First-principles data

Within r²SCAN+U, Cr2Mg3O7 in No. 36 is found to have a site magnetic moment (max.) of 1.64 μB, a saturation magnetic polarisation Js of 0.00 T and an energy change from FM to the most stable non-FM ordering of -4 meV per magnetic atom.
Cu2Sr3Si3 in No. 38 was studied in r²SCAN (remark: the magnetic order is undecided), where its site magnetic moment (max.) equals 0.02 μB, its saturation magnetic polarisation Js equals 0.03 T and its spin polarization ratio at the Fermi energy (absolute value) equals 33 %.
L21 AlTaCo2 was studied in r²SCAN, where its site magnetic moment (max.) equals 1.18 μB, its saturation magnetic polarisation Js equals 0.45 T, its spin polarization ratio at the Fermi energy (absolute value) equals 100 % and its energy change from FM to the most stable non-FM ordering equals 131 meV per magnetic atom. In the lab, AlTaCo2 (Fm-3m) shows an ordered moment of 0.75 μB (for Co) and a saturation moment per atom of 0.375 μB.
Within r²SCAN, GaPtTi2 in No. 139 is found to have a site magnetic moment (max.) of 0.66 μB, a saturation magnetic polarisation Js of 0.00 T, a spin polarization ratio at the Fermi energy (absolute value) of 0.00 % and an energy change from FM to the most stable non-FM ordering of -16 meV per magnetic atom.
Within r²SCAN, VCs2F5 in No. 123 is found to have a site magnetic moment (max.) of 1.52 μB, a saturation magnetic polarisation Js of 0.00 T and an energy change from FM to the most stable non-FM ordering of -12 meV per magnetic atom.
Mo2AlO6 in No. 136 was studied in HSE, where its site magnetic moment (max.) equals 0.42 μB, its saturation magnetic polarisation Js equals 0.00 T and its energy change from FM to the most stable non-FM ordering equals -22.1 meV per magnetic atom.
ReGd2C2 in No. 62 was studied in r²SCAN+rVV10, where its site magnetic moment (max.) equals 7.04 μB, its saturation magnetic polarisation Js equals 0.00 T, its spin polarization ratio at the Fermi energy (absolute value) equals 0.00 % and its energy change from FM to the most stable non-FM ordering equals -14 meV per magnetic atom.
ε-Mn4N was studied in r²SCAN, where its site magnetic moment (max.) equals 4.25 μB, its saturation magnetic polarisation Js equals 1.08 T, its spin polarization ratio at the Fermi energy (absolute value) equals 19 % and its energy change from FM to the most stable non-FM ordering equals -172 meV per magnetic atom. In experiments on it, the ordered moment is 0.9 μB (for Mn, face-centre site) and the saturation magnetisation is 0.23 T (cubic, 298 K).